DFT results

PET-OMat-S (machine-learned potential) run on tetragonal Fe5Si (iron silicide) (space group P4/mmm), Pb_Si, 1 out of 4 finished: substitution energy = 3.95 eV
LDA run on monoclinic Cu11Sb3 (copper antimonide) (space group Pm) finished: density of states within about 0.4 eV of the Fermi energy = 0.243 states/eV per atom
PBEsol run on orthorhombic HfPd8Al2 intermetallic (space group Immm), (001) surface, 6.1 Å thick finished: density of states within about 0.2 eV of the Fermi energy = 0.429 states/eV per atom
PBEsol run on orthorhombic Ba3Au3Ag2 intermetallic (space group Cmcm), (010) surface, 11.6 Å thick finished: surface energy per unit area = 0.48 J m⁻²
r2SCAN+SOC run on Sr2Cu3InGe4 (space group P-4m2) finished: density of states within about 0.4 eV of the Fermi energy = 0.305 states/eV per atom
HSE06 run on tetragonal CePdAl3, (100) surface, 8.5 Å thick finished: calculated bandgap energy = 0.00 eV [measured: bulk CePdAl3 (alloy, I4mm): band gap 0 eV (metallic, no gap)]
r2SCAN+rVV10 run on rhombohedral Tl2O (thallium oxide) (space group R-3m), neutral V_Tl (site 1 of 2), 24-atom simulation cell, O-rich chemical potentials finished: E_f = 0.72 eV
r2SCAN run on orthorhombic Y4PtAl3 intermetallic (space group Pmm2), neutral V_Al (site 2 of 3), 32 atoms per supercell, pure elements as reference finished: E_f = 1.94 eV
rVV10 run on monoclinic SnGeIn4Te8 (space group C2/m) finished: B0 = 34 GPa
PBEsol run on monoclinic BaPdIn intermetallic (space group C2/m), (110) surface, 8.8 Å thick finished: E_vac − EF = 3.53 eV
N12 run on Mg2CdHgSe4 (space group Cm) finished: directional harmonic mean hole mass ⟨1/mh*⟩⁻¹ = 0.331 m0, G_VRH = 16.23 GPa, VRH Young's modulus = 43.67 GPa, max. Γ phonon freq. (computed cell) = 289.2 1/cm, enthalpy of mixing ΔH_mix from the Cm end members MgCdSe2 and MgHgSe2 = 0.500 meV atom⁻¹, VRH Poisson's ratio = 0.346
PBEsol run on triclinic In4AlAs3Sb2 (space group P1), Pb_In (site 2 of 4), 1 out of 12 (remark: doubtful) finished: substitution energy = 0.96 eV
r2SCAN run on HfTiSnS6, neutral Ti-on-Hf antisite in a sheet, 36-atom cell (remark: doubtful) finished: CBM depth below vacuum = 5.90 eV
PBEsol run on tetragonal BaMn2As2 (barium manganese arsenide) (space group I4/mmm), Y_Ba, 1 out of 5 finished: a = 3.976 Å, lattice parameter c = 12.72 Å, mean dopant-site bond length (CN = 20) = 3.607 Å, lattice volume change on a per-atom basis = -3.991 %
PBEsol run on tetragonal ErRu2Si2 (erbium ruthenium silicide) (space group I4/mmm) finished: a = 4.137 Å, lattice parameter c = 9.492 Å, mass per unit volume = 8.701 g cm⁻³, mean nearest-neighbour (NN) spacing = 2.514 Å, smallest interatomic separation = 2.355 Å [measured: a = 4.026, c = 9.813 Å (diffraction)]
r2SCAN run on tetragonal Ni2AuSn intermetallic (space group I4/mmm), (101) surface, 4.4 Å thick finished: surface energy per unit area = 1.04 J m⁻²
r2SCAN run on rhombohedral Cs3RhF6 (cesium rhodium fluoride) (space group R-3), neutral V_F, periodic cell with 30 atoms finished: total spin magnetic moment of the cell = 1 μ_B, maximum local spin moment = 0.754 μ_B
r2SCAN run on tetragonal Zr2AgIn intermetallic (space group P4/mmm), neutral O_i, 32 atoms per supercell, pure elements as reference finished: E_f = -3.71 eV
HISS run on hexagonal TiPdIn intermetallic (space group P6_3/mmc), neutral In_Ti, periodic cell with 36 atoms finished: density of states within about 0.4 eV of the Fermi energy = 0.466 states/eV per atom
PBEsol run on WCrCo2 (space group P4/mmm) finished: density of states within about 0.4 eV of the Fermi energy = 0.932 states/eV per atom
PBEsol run on rhombohedral PuAl3 intermetallic (space group R-3m), In_Al (site 1 of 2), doped with 11.1% indium (remark: not the ground state) finished: a = 6.112 Å, lattice parameter c = 21.45 Å, mean dopant-site bond length (CN = 12) = 3.026 Å, lattice volume change on a per-atom basis = 3.360 %
HSE06 run on monoclinic Ca3Mg2Ga intermetallic (space group C2/m), Al_Ga, 1 out of 6 (remark: doubtful: it includes the strain energy of another functional's geometry) finished: substitution energy = 0.46 eV
HSE06 run on Pt6AlGa (space group I-42m) finished: calculated bandgap energy = 0.00 eV
LDA run on tetragonal CaRhBi2 intermetallic (space group P4/nmm), (101) surface, 8.2 Å thick finished: density of states within about 0.2 eV of the Fermi energy = 0.358 states/eV per atom